Computed values

With r²SCAN, we obtain for a (011) slab of orthorhombic Co5La in Imma (terminated by half a layer of La, with 2 Co beneath and, on the other side, terminated by half a layer of La, with Co beneath) a mean surface energy of 1.58 J/m² and a mean tensile surface stress averaged over directions of 1.9 N/m.
Calculations on Fe_i migration in zinc-blende GaSb (charge state +1, unpaired electrons: 3) with r²SCAN (remark: The search reached its limit of time before it had tried every likely hop, so a lower path is likelier than usual; The lowest form's or the saddle's largest moves, in the smaller cell and then in HSE06, add up to over 0.8 Å, so HSE06's value is less sure) yield a migration barrier (in all three dimensions) of 0.27 eV.
Calculations on N on O's site next to Sr on Hf's site in monoclinic HfO2 in P21/c with HSE yield a transition level above valence band (+3/+2) of 1.05 eV, a transition level below conduction band (+3/+2) of 4.63 eV, a transition level above valence band (-1/-3) of 2.66 eV and a transition level below conduction band (-1/-3) of 3.02 eV.
With r²SCAN, we obtain for a (010) slab of monoclinic Cu3PSe3S in Cm (terminated by half a layer of CuSe, with CuPSeS beneath) a work function of 5.4 eV.
Calculations on Ca on the Ga site next to Cl on the O site in β-Ga2O3 in C2/m with PBE0 yield a transition level above valence band (+2/+1) of 0.71 eV and a transition level above valence band (+1/0) of 0.87 eV.
With r2SCAN+rVV10 with HSE06 band edges, we obtain for Cl on the Se site in triclinic Rb4Th2P6Se18 in P-1 (2i site, fractional coordinates 0.27, 0.03, 0.98, growth regime where this defect forms most readily) a formation energy with Fermi level at valence band top (charge +1) of 0.10 eV and a formation energy with Fermi level at valence band top (charge -1) of 2.36 eV.
Experiment gives Nb6Mg3O11 (P-3m1) a volume of 11.80 Å³/atom (diffraction). With r²SCAN, we obtain for trigonal Nb6Mg3O11 in P-3m1 a volume of 12 Å³/atom.
Calculations on a (011) slab of α-MnSO4 (terminated by 2 O, with 2 O and S beneath) with r2SCAN+U yield a surface energy of 0.5 J/m2.
With r²SCAN, we obtain for the (001) surface of CaAuIn in Pnma (ending in Ca over Au) a tensile surface stress averaged over directions of 0.6 N/m.
With HSE, we obtain for a randomly substituted solid solution of HfxTi1−xSe2 (x = 0.259) in P-3m1 a computed band gap of 0.3 eV.
Calculations on In vacancy in YInO3 in P63cm with r2SCAN with HSE06 band edges yield a transition level above valence band (-2/-3) of 2.27 eV and a transition level below conduction band (-2/-3) of 1.30 eV.
Calculations on a (100) slab of tetragonal In5NiCa in P4/mmm (terminated by half a layer of In, with CaNiIn2 beneath) with r²SCAN yield a tensile surface stress averaged over directions of 1.0 N/m.
With r²SCAN, we obtain for an isolated V solute atom in orthorhombic Pd2NiTe2 in Ibam (remark: it replaces Pd; with a chemical potential of -0.42 eV for the replaced atom) a heat of solution from its element of -0.61 eV.
Calculations on a neutral C vacancy in tetragonal Y3C4 in P4/mnc (8h position, fractional coordinates 0.11, 0.7, 0, under carbon-rich conditions) with r²SCAN yield a unrelaxed formation energy of 1.53 eV.
With r²SCAN, we obtain for rhombohedral MgTi2P3O12 in R-3c a magnetisation of 0.053 T.
Calculations on tetragonal CuSrTeF in P4/nmm with r²SCAN yield a nearest neighbours (Sr–F) of 2.51 Å and a nearest neighbours (Cu–Te) of 2.66 Å.